Crystal & Space group & Method & Remark & Magnetic moment [μB per atom] & measured \\
\hline
EuF2 & Fm-3m & r2SCAN & the magnetic order is undecided & 2.33 & - \\
orthorhombic C$_4$NiTh$_6$ & Cmcm, No. 63 & r2SCAN & - & 0.00 & - \\
orthorhombic Ag2SO4 & Fddd & r2SCAN & - & 0.00 & - \\
C54 Si$_2$Ti & Fddd, No. 70 & PBEsol & - & 0.00 & - \\
orthorhombic Sb$_3$Sc$_4$Te & Cmmm, No. 65 & r2SCAN+rVV10 & - & 0.00 & - \\
monoclinic Cu$_2$La$_4$O & C2/m, No. 12 & r2SCAN+rVV10 & the magnetic order is undecided & 0.05 & - \\
La4CO3 & Cmmm & r2SCAN & - & 0.00 & - \\
orthorhombic B$_2$Ba$_3$N$_4$ & P2$_1$2$_1$2$_1$, No. 19 & r2SCAN & - & 0.00 & - \\
rhombohedral AlMo$_3$Nb$_3$Sn & R3, No. 146 & r2SCAN+rVV10 & - & 0.00 & - \\
CePd5Al2 & I4/mmm, #139 & r2SCAN+rVV10 & the magnetic order is undecided & 0.10 & saturation moment per atom = 0.25 μB (tetragonal ZrNi2Al5-type, single crystal, in a saturating field, 0.3 K, capacitive Faraday magnetometry) \\
tetragonal AsCuGeHf & P4/nmm, No. 129 & r2SCAN & - & 0.00 & - \\
Y3Rh2Cu & P4/mmm & r2SCAN & - & 0.00 & - \\